## IrGe in Pnma, at 6 GPa
PET-OMAD-S (machine-learned potential) results
volume: 14.9 Å³ per atom
measured: IrGe (Pnma) at ambient pressure: volume = 15.37 Å³/atom (diffraction)

## bismuth diselenide in P-1, triclinic, at 1 GPa
GFN1-xTB (tight binding) results
remark: doubtful
volume: 25.1 Å³ per atom